DFT results

At the GGA-PBEsol level, Sc substituting for Ca in CaMg2 (P63/mmc) (1 in 12) (remark: doubtful) shows an energy of substitution of 0.64 eV.

At the HSE level, Cd4Te3Se (P-43m) shows a computed Eg of 1.30 eV.

At the GGA-PBEsol level, GeSi5 (P2/m, No. 10) shows an a-axis length of 6.697 Å, a lattice constant b of 3.868 Å and a cell length c of 9.464 Å.

According to WC, a W substitutional on Ta in hexagonal TaB2 (1 out of 8) has a near-Fermi-level density of states (DOS, window half-width ≈ 0.4 eV) of 0.318 states/eV per atom.

At the GGA-PBE level, P substituting for S (site 5 of 5) in Zr2Sn2S7Se (Cm) (1 in 14) shows a net spin magnetic moment per cell of 1 μ_B and a maximum atom-resolved spin moment of 0.401 μ_B.

At the GGA-PBE level, a neutral vacancy on the Si sublattice in Li2Si (R-3m, No. 166) (Si-rich limit, 24-atom supercell) (remark: doubtful: it includes the strain energy of another functional's geometry) shows a defect formation energy of 1.12 eV.

At the HSE06@PBE level, a (11-20) slab of ordered AlP0.5As0.5 (R3m, No. 160) (3.9 Å thick) shows a computed Eg of 2.86 eV.

At the GGA-PBE level, the (11-20) surface of SnSi5 (P3m1) (4.0 Å film, hydrogen-capped) shows a computed smallest direct gap of 2.064 eV.

According to SevenNet-l3i5 (machine-learned potential), ordered Ta0.5Nb0.5C (R-3m, No. 166) has an E_f of -0.58 eV/atom.

According to GGA-PBE, a (111)-oriented film of Al (about 12 Å thick, with copper in place of the outermost aluminum) (remark: doubtful: the k-mesh, or the interpolation on it, may be too coarse) has a near-Fermi-level density of states (DOS, window half-width ≈ 0.2 eV) of 0.309 states/eV per atom.

According to r²SCAN+rVV10, a (010) slab of marcasite-type NiSb2 (6.3 Å thick) has a near-Fermi-level density of states (DOS, window half-width ≈ 0.2 eV) of 0.832 states/eV per atom.

At the GGA-PBE level, PdNiSi2 (Pmn2_1, No. 31) shows a near-Fermi-level density of states (DOS, window half-width ≈ 0.2 eV) of 0.266 states/eV per atom.

According to r²SCAN, ordered Nb0.25Ta0.75Se2 (C2/m, No. 12) has an E_f of -0.75 eV/atom.

According to r²SCAN, a neutral Al-on-P antisite defect in ordered AlP0.25As0.75 (Pmm2, No. 25) (32-atom supercell at -2.4% equibiaxial strain parallel to (001), pure elements as reservoirs) (remark: doubtful: it includes the strain energy of another functional's geometry) has a defect formation energy of 4.72 eV.

At the GGA-PBE level, the (100) surface of ZrO2 (Pca21) (8.0 Å film) (remark: doubtful: the cells may differ in a second way, such as a distortion that only some of them made, so their differences needn't come from the stated change) shows a computed smallest direct gap of 3.704 eV. Experimentally, bulk ZrO2 (monoclinic, P21/c) has a smallest direct gap of 5.3 eV (electron energy loss spectroscopy).

According to GGA-PBE, a neutral Al-on-In antisite defect in InAlPSb (Pmm2, No. 25) (32-atom simulation cell, with respect to the elemental phases) has a defect formation energy of -0.39 eV.